First-principles data

VTl3S4 (I-43m) by revPBE => V/N 30.2 Å³/atom [experiment: volume = 26.41 Å³/atom (diffraction)]
Al2Co3Si3O12 (Ia-3d) by r2SCAN+D3 (remark: D3 may have made this false) => V/N 9.3 Å³/atom [experiment: volume = 9.41 Å³/atom (diffraction)]
cubic double perovskite WZnBa2O6 by r²SCAN => V/N 13.4 Å³/atom [experiment: volume = 13.37 Å³/atom (diffraction)]
TiFe (Pm-3m) by optB86b-vdW => V/N 12.6 Å³/atom [experiment: volume = 13.18 Å³/atom (diffraction)]
magnetite (Fe3O4) (Fd-3m) by HSE06 => V/N 10.6 Å³/atom [experiment: volume = 10.56 Å³/atom (diffraction)]
Cs3As (P6_3cm) by vdW-DF-cx => V/N 44.8 Å³/atom [experiment: volume = 46.77 Å³/atom (293 K, diffraction)]
zabuyelite (Li2CO3) (C2/c) by PBE0 => V/N 9.8 Å³/atom [experiment: volume = 9.73 Å³/atom (diffraction)]
CePO4 (P21/c) by revPBE => V/N 13.3 Å³/atom [experiment: volume = 12.45 Å³/atom (diffraction)]
eskolaite (Cr2O3) by BLYP => V/N 10.1 Å³/atom [experiment: volume = 9.64 Å³/atom (diffraction)]
AlB2-type ThSi2 by vdW-DF3-opt2 => V/N 20.3 Å³/atom [experiment: volume = 20.38 Å³/atom (diffraction)]
orthorhombic ZnGeN2 by vdW-DF3-opt2 => V/N 11.5 Å³/atom [experiment: volume = 11.40 Å³/atom (diffraction)]
La2MgTiO6 (P21/c) by LDA => V/N 11.7 Å³/atom [experiment: volume = 12.10 Å³/atom (diffraction)]
CeRh3 (Pm-3m) by vdW-DF3-opt2 => V/N 16.4 Å³/atom [experiment: volume = 16.28 Å³/atom (diffraction)]
Zn3P2S8 (P-4n2) by RPBE => V/N 23.5 Å³/atom [experiment: volume = 21.31 Å³/atom (diffraction)]
Al14Ca12O33 (I-4) by BEEF-vdW => V/N 15.1 Å³/atom
SeCl4 (C2/c) by HSE06 (remark: it relaxed far from the starting structure) => V/N 36.0 Å³/atom [experiment: volume = 27.18 Å³/atom (diffraction)]
CePt2 (Fd-3m) by revPBE => V/N 19.9 Å³/atom
α-KHF2 (I4/mcm) by r²SCAN => V/N 13.3 Å³/atom [experiment: volume = 13.68 Å³/atom (diffraction)]
ReSi (P2_13) by BEEF-vdW => V/N 13.8 Å³/atom [experiment: volume = 13.61 Å³/atom (diffraction)]
CdEr2S4 spinel by LDA => V/N 23.4 Å³/atom [experiment: volume = 24.42 Å³/atom (diffraction)]
CuPbAsS3 (Pmn2_1) by r2SCAN0 => V/N 23.2 Å³/atom [experiment: volume = 22.44 Å³/atom (diffraction)]
ScPrO3 (Pnma) by PBE => V/N 13.3 Å³/atom [experiment: volume = 13.01 Å³/atom (298 K, diffraction)]
monticellite (MgCaSiO4) (Pnma) by optB88-vdW => V/N 12.3 Å³/atom [experiment: volume = 12.20 Å³/atom (diffraction)]
tetragonal TiPbO3 (P4mm) by r²SCAN => V/N 13.4 Å³/atom [experiment: volume = 12.66 Å³/atom (90 K, diffraction)]